DFT results

At the LDA level, P substituting for N (site 1 of 2) in Sc5N4 (space group R-3m) (25% P) shows a density of states N(E) averaged over approximately EF ± 0.4 eV of 0.382 states/eV per atom.
According to HISS, the (100) surface of MoSi2-type Au2Al (space group I4/mmm) (6.7 Å film) has a density of states N(E) averaged over approximately EF ± 0.2 eV of 0.296 states/eV per atom.
According to r²SCAN, the (010) surface of Pt2GeBi (space group Pbcm) (10.9 Å film) (remark: doubtful: it includes the strain energy of another functional's geometry) has a surface energy γ of 0.72 J m-2.
At the GGA-PBEsol level, a neutral gallium vacancy (site 2 of 3) in Y-Mn-Ni-Ga compound Y2MnNi3Ga4 (space group P-4m2) (30-atom cell, from the pure elements) shows an E_form of 1.89 eV.
At the r²SCAN+rVV10 level, the (100) surface of Sc-Ru-Co compound Sc4Ru3Co (space group I4/mmm) (6.7 Å film) shows a net magnetic moment μ of 0.28 μB per atom.
At the HSE level, an indium atom occupying a cobalt lattice site in Co2ZrSi2 (cobalt zirconium silicide) (space group I4/mmm) (10% In) shows a density of states N(E) averaged over approximately EF ± 0.4 eV of 0.346 states/eV per atom.
According to HSEsol+SOC, the (110) surface of Sc-Zr-Ru-Ag compound ScZrRuAg (space group P4mm) (6.7 Å film) has a WF of 4.02 eV.
At the HLE17 level, a (101)-oriented slab of Ca-Pt-Au compound Ca4PtAu (about 12 Å thick ({111} on the underlying cubic axes), with Y for the outermost Ca) shows a WF of 2.85 eV.
At the HSE level, Bi2O3 (bismuth oxide) (space group Pbcn) shows an average volume per atom of 18.5 A^3/atom. Experimentally, Bi2O3 (P-421c) has a volume of 16.91 Å³/atom (diffraction).
According to r²SCAN+rVV10, a neutral In vacancy in MnCo4In (space group F-43m) (24-atom cell, from the pure elements) has an E_form of 2.73 eV.
At the PET-OMat-S (machine-learned potential) level, the Fe-Pt-Ni compound Fe4PtNi3 (space group R3m) shows an incompressibility of 195 GPa.
According to r²SCAN, the (100) surface of Cs2CuAuBr6 (cesium copper gold bromide) (space group I4/mmm) (3.8 Å film) has a surface energy γ of 0.16 J m-2.